First-principles data

crystal & symmetry & case & functional & V/N [Å³ per atom] & observed \\
\hline
KLiCrO4 & I-4 & -1% biaxial strain in the (001) plane & PET-MAD-S 1.6 (machine-learned potential) & 17 & unstrained KLiCrO4 (Pna21): volume = 15.01 Å³/atom (diffraction) \\
cubic Ir$_7$Hg & Fm-3m & - & MS2 & 15 & - \\
monoclinic LiRuO$_3$ & P2$_1$/c & - & GGA-PBEsol & 15 & - \\
monoclinic C$_{28}$H$_{16}$N$_2$ & C2/c & - & r2SCAN+D3(BJ) & 10 & volume = 10.38 Å³/atom (190 K, diffraction) \\
rhombohedral SrTiH$_4$ & R-3m & under 2 GPa pressure & vdW-DF3-opt2 & 10 & - \\
Li2YScTe4 & P2/m & - & SevenNet-l3i5 (machine-learned potential) & 27 & - \\
Ta4CoAl3 & Cm & - & GGA-PBEsol & 16 & - \\
MgTe & R3m & - & PBE0-1/3 & 34 & MgTe (P63mc): volume = 32.42 Å³/atom (diffraction) \\
LaAu2ZnSb & P4/nmm & - & MACE-MPA-0 (machine-learned potential) & 23 & - \\
monoclinic Pt$_3$IrGe$_4$ & C2/m & - & HSE12s & 16 & - \\
tetragonal CoAg$_7$ & I4/mmm & - & GGA-PBEsol & 16 & - \\
monoclinic Ge$_2$SbTe$_2$Se & Pm & - & optB88-vdW & 31 & - \\